Computed values

- Pb2CN2BrCl (Cm, No. 8): PET-OMAD-S (machine-learned potential) average volume per atom 22.0 Å³ per atom
- Gd2Cl3 (C2/m, No. 12), neutral gadolinium self-interstitial (Gd_i), supercell of 30 atoms: CAM-B3LYP (remark: doubtful) calculated widest DOS gap near the Fermi level EF 2.597 eV, calculated energy gap between occupied and unoccupied states 2.597 eV; vs experiment: undoped Gd2Cl3 (C2/m): band gap 0.85 eV (from slope of log resistivity vs 1/T, resistivity versus temperature)
- stannite-type Cu2CdGeTe4, rhenium incorporated on the cadmium sublattice (ReCd), 1 out of 4: PBEsol (remark: doubtful: the moment doesn't fit the electron count, so bands are partly filled on this k-mesh) calculated energy gap between occupied and unoccupied states 0.000 eV
- CsYCdBr6 (P312), (11-20) surface, 10.7 Å film: PET-OMAD-S (machine-learned potential) specific surface energy 0.16 J/m^2
- Zr2N (P-3m1, No. 164), (10-10) facet, film 11.3 angstroms in thickness: HSE06 (remark: doubtful: it includes the strain energy of another functional's geometry) specific surface energy 2.43 J/m^2
- HgMg3Te4 (Pmm2): PBEsol average volume per atom 33.6 Å³ per atom
- Zr2TiSn (P4/mmm, No. 123), tantalum incorporated on the zirconium sublattice (TaZr), 1 out of 16: GAM (remark: doubtful: it includes the strain energy of another functional's geometry) substitution energy E_sub 0.55 eV
- AgIn5 (Cmmm): LDA (remark: doubtful: it includes the strain energy of another functional's geometry) enthalpy of formation 0.05 eV/atom
- Ti2PdZn (I4/mmm, No. 139): PBEsol minimum optical phonon frequency ω_min at the Γ point (imaginary modes negative) 133.9 cm-1
- YZnSn2 (P4/nmm, No. 129), (100) facet, film 8.6 angstroms in thickness: HSEsol WF 3.97 eV
- Mg4AgIn5 (P4/mmm), (110) surface, 9.1 Å film: r2SCAN+SOC WF 4.06 eV
- Ag2TcI6 (R-3, No. 148), 2D slab, 2 layers thick: r²SCAN (remark: doubtful: the average over energy may be far from the value at the Fermi level itself, and can even change the other way) density of electronic states g(E) within roughly 0.2 eV on either side of the Fermi level 1.006 states/eV per atom
- YScPd4Sn2 (R-3m, No. 166), aluminum incorporated on the tin sublattice (AlSn), 1 out of 8: HISS density of electronic states g(E) within roughly 0.4 eV on either side of the Fermi level 0.347 states/eV per atom
- Y4InSnC2 (P-6m2, No. 187), neutral yttrium antisite on the indium site (YIn), 32-atom supercell, elemental reference states: LDA (remark: doubtful: it includes the strain energy of another functional's geometry) formation enthalpy 0.41 eV
- In2GaAs2Sb (I-4m2), (100) surface, 6.4 Å film: HSE06 valence band maximum below the vacuum level 4.93 eV
- CsRb4Br5 (Immm), (010) surface, 10.4 Å film: r²SCAN specific surface energy 0.11 J/m^2
- GaAlCl4 (P21/c), Se substituting for Cl (site 2 of 4), 1 in 16: SCAN+rVV10 (remark: doubtful: it includes the strain energy of another functional's geometry) substitution energy E_sub 2.49 eV
- ScZrTaO6 (P42nm, No. 102), (100) facet, film 7.2 angstroms in thickness: HSE06 mean NN distance 1.951 Å, height difference between the highest and lowest nuclei in the film 6.845 Å, minimum atomic pair distance r_min 1.859 Å
- RuCu5 (C2/m, No. 12), (100) facet, film 7.7 angstroms in thickness: r²SCAN density of electronic states g(E) within roughly 0.2 eV on either side of the Fermi level 0.523 states/eV per atom
- ilmenite-type ZnSnO3 (R-3, No. 148), (10-11) facet, film 13.1 angstroms in thickness: PBEsol valence band maximum below the vacuum level 6.79 eV
- Co3Ni (Pm-3m, No. 221), (111) facet, film 6.0 angstroms in thickness: rev-vdW-DF2 largest single-site spin moment (m_max) 1.691 μ_B
- gamma-Si3N4 (Fd-3m, No. 227), platinum incorporated on the silicon sublattice (PtSi) (6-fold site), 16.7% Pt substitution: GFN1-xTB (tight binding) calculated widest DOS gap near the Fermi level EF 1.390 eV, calculated energy gap between occupied and unoccupied states 1.390 eV; vs experiment: undoped Si3N4 (Fd-3m): band gap 5.05 eV
- SrCa3Zn8 (P3m1, No. 156), neutral vacant zinc site (VZn) (site 2 of 4), supercell of 36 atoms: LDA density of electronic states g(E) within roughly 0.4 eV on either side of the Fermi level 0.514 states/eV per atom
- HfTe3 (P21/m, No. 11), vanadium incorporated on the hafnium sublattice, 1 out of 8: r²SCAN (remark: doubtful) total spin moment per cell 0.926 μ_B
- PdAuCu4Al6 (I4/mmm, No. 139): SevenNet-l3i5 (machine-learned potential) enthalpy of formation -0.33 eV/atom
- Ga2AlInSe6 (Cm, No. 8): HSE06+D3 average distance between Al and its 6 nearest neighbours 2.586 Å, average distance between In and its 6 nearest neighbours 2.738 Å
- Ti5TaN6 (C2/m, No. 12): r²SCAN density of electronic states g(E) within roughly 0.4 eV on either side of the Fermi level 0.427 states/eV per atom
- HfSTe (P21/m, No. 11), bromine incorporated on the sulfur sublattice (BrS), 1 out of 8: HSE06+D3(BJ) (remark: doubtful: it includes the strain energy of another functional's geometry) substitution energy E_sub 0.63 eV
- GeS2O8 (C2/m), N substituting for O (site 2 of 3), 1 in 24: LDA (remark: doubtful) calculated widest DOS gap near the Fermi level EF 1.979 eV
- RhAsP (P21/c, No. 14), (100) facet, film 10.9 angstroms in thickness: HSEsol calculated band gap 0.30 eV
- YBiV2O8 (I-4m2, No. 119), hydrogen incorporated on the oxygen sublattice (H_O) (site 2 of 2), 4.17% H substitution: PBEsol+DMFT largest paramagnetic-state d-shell local moment at long times 0.986 μ_B, maximum equal-time d-shell moment 1.644 μ_B
- La3CuSnS7 (P63), Ag substituting for Cu, 1 in 4: r²SCAN lattice constant a 10.38 Å, lattice constant c 6.107 Å, average distance from the dopant site to its 3 nearest neighbors 2.450 Å, per-atom volume change ΔV/V0 0.323 %